Simulation summary

r2SCAN+rVV10 predicts that beta-MgCl2 in P-3m1 has an E_form of -2.23 eV/atom. Experimentally, MgCl2 (R-3m) has a formation enthalpy of -641.7 kJ/mol, or -2.217 eV/atom (298 K, reviewed thermochemical data).
r2SCAN predicts that Ca₂PdB₂N₂ in Immm, No. 71 has a density of 4.06 g/cm3, a cohesive energy of the solid of 5.21 eV/atom and an electronic density of states at the Fermi level N(EF) of 0.142 per eV per atom.
r2SCAN+rVV10 gives HgCdTe₂ in Ibam, No. 72 an E_form of -0.30 eV/atom.
r2SCAN+rVV10 gives Ba₂P₂S₆ in P2₁/c, No. 14 an atomic volume of 25.5 Å³/atom. Measurements on it find a volume of 25.44 Å³/atom (diffraction).
r2SCAN gives Ta₃O₇ in I4̄m2, No. 119 a theoretical VBM–CBM gap of 0.00 eV.
r2SCAN predicts that KLiZnO₂ in P3m1, No. 156 has an atomic volume of 12.5 Å³/atom.
G0W0@r2SCAN predicts that CdGa₂Te₄ in I4̄2m, No. 121 has a smallest direct energy gap from single-shot GW with r²SCAN orbitals and eigenvalues of 1.49 eV and a G₀W₀/r²SCAN gap difference Eg(direct) − Eg(fundamental) of 0.00 eV.
phonons alone in PBEsol, at 300 K gives Zr2SiSb3 in P-4m2 an electron mean free path at 300 K of 10.8 nm.
HSE06 predicts that Cs₂Ge₂S₅ in C2/c, No. 15 has a theoretical smallest direct band-gap energy Eg,dir of 3.68 eV.
BEEF-vdW against the same structure predicts that NaLaO₂ in Fd3̄m, No. 227 (compare: structure) has a ΔE(BEEF-vdW) vs. the trial's reported lower-lying structure of 55 meV/atom.
r2SCAN with independent particles and r2SCAN's gap, at long wavelengths predicts that Ba₃Zn₂As₂O₂ in R3̄m, No. 166 has a long-wavelength birefringence in the independent-particle approximation of 0.577 and a static refractive index in the independent-particle approximation of 2.90.
r2SCAN gives Sc₄Zr₄Pt₇Cu in P4/mmm, No. 123 (non-spin-polarized) an E_form of -1.05 eV/atom.
r2SCAN predicts that BaGa2Ge2O8 in C2/c has an E_form of -2.20 eV/atom.
r2SCAN gives CsSnF₅ in Cm, No. 8 an atomic volume of 16.5 Å³/atom.
r2SCAN predicts that TiCrH₃ in P4/nmm, No. 129 has a maximum local moment m_max of 2.37 Bohr magnetons, a saturation magnetisation μ_0M_s of 0.00 T, a magnitude of the spin polarization at the Fermi level of 0.0 % and a magnetic energy difference ΔE = E_other − EFM (lowest-energy other order) of -359.2 meV per magnetic atom.
r2SCAN+rVV10 predicts that SnAsBr in P3m1, No. 156 has an E_form of -0.35 eV/atom.
r2SCAN+rVV10 predicts that SrPt in Cmcm, No. 63 has an atomic volume of 25.9 Å³/atom.
r2SCAN predicts that LiMgPdSn-type MnFeCoSi has a density of 7.63 g/cm3, a signed distance to the hull of all other phases (positive above) of 71 meV/atom, a cohesive energy of the solid of 4.63 eV/atom and an electronic density of states at the Fermi level N(EF) of 0.30 per eV per atom.
HSE06+D3 gives HgI2 in I-42d a magnetic moment per atom of 0.00 μB/atom.
r2SCAN gives Be(OH)F in Cc, No. 9 an atomic volume of 8.7 Å³/atom.
r2SCAN predicts that ScNi₄Tl in F4̄3m, No. 216 has a magnetic moment per atom of 0.00 μB/atom.
r2SCAN gives MgHgCd in I4mm, No. 107 an atomic volume of 21.1 Å³/atom.
PBEsol gives Ti₂O₃S in C2, No. 5 a high-frequency dielectric constant ε∞ of 8.41, a frequency of the lowest Γ-point optical mode of 22 cm-1, a max. Gamma-point phonon frequency (incl. LO/TO splitting) of 1009 cm-1, a largest principal value of Z*(Ti) of 8.97 e and a highest principal index of refraction of 3.25.
r2SCAN gives RbBa(CO₃)F in Imm2, No. 44 a theoretical smallest direct band-gap energy Eg,dir of 4.70 eV.